DFT results

| Compound | Symmetry | Case | Functional | Remark | Result | expt. |
|---|---|---|---|---|---|---|
| samarium scandium oxide SmScO3 | Pnma | - | B3LYP | - | static dielectric constant 24.9 | static permittivity = 18 (perovskite, single crystal) |
| barium gallium selenide BaGa4Se7 | Pc | at the r2SCAN+rVV10 geometry | G₀W₀@HSE06 | - | theoretical minimum direct band gap 3.24 eV | band gap = 2.73 eV |
| lacunar spinel GaMo4S8 | F-43m | - | HSEsol | - | site-resolved spin magnetic moment of Mo 0.17 μ_B | - |
| rock-salt SrSe | Fm-3m | - | rev-vdW-DF2 | without LO-TO splitting | highest phonon wavenumber at q = 0 (without LO–TO splitting) 137 cm-1 | zone-centre TO phonon = 141 cm⁻¹ |
| ErBiW2O9 | Pnma | - | SCAN | - | V/N 13.5 Å^3/atom | volume = 13.79 Å³/atom (293 K, diffraction) |
| alpha-Sm | R-3m | - | revTPSS | 4f moments left out | site-resolved spin magnetic moment of Sm 0.00 μ_B | ordered moment = 0.1 μB (rhombohedral, for Sm) |
| beta-MgMoO4 | C2/m | - | r2SCAN+D3 | D3 may have made this false | V/N 13.2 Å^3/atom | volume = 13.23 Å³/atom (293 K, diffraction) |
| HgF2 | Fm-3m | - | OFR2 | - | V/N 14.1 Å^3/atom | volume = 14.17 Å³/atom (diffraction) |
| 2H-SnS2 | P-3m1 | - | PBEsol | - | static dielectric constant 14.1 | static permittivity = 17.8 (in the basal plane, infrared reflectivity) |
| skutterudite PrRu4P12 | - | - | vdW-DF-cx | - | V/N 15.4 Å^3/atom | - |
| perovskite GdMnO3 | - | - | HSEsol | - | theoretical minimum direct band gap 2.06 eV | - |
| intermetallic LaTi2Al20 | Fd-3m | - | vdW-DF2 | - | V/N 18.1 Å^3/atom | volume = 17.52 Å³/atom (298 K, diffraction) |